In experiments on GaP (F-43m) at ambient pressure, the volume is 20.24 Å³/atom (diffraction). Calculations on GaP (gallium phosphide) [P63/mmc] (at 1.5 gigapascals) with GFN1-xTB (tight binding) yield a volume per atom of 27.0 Å³/atom.
With LAK, we obtain for La2FeAlO6 [P4/mmm] a net magnetic moment μ of 0.24 μB/atom.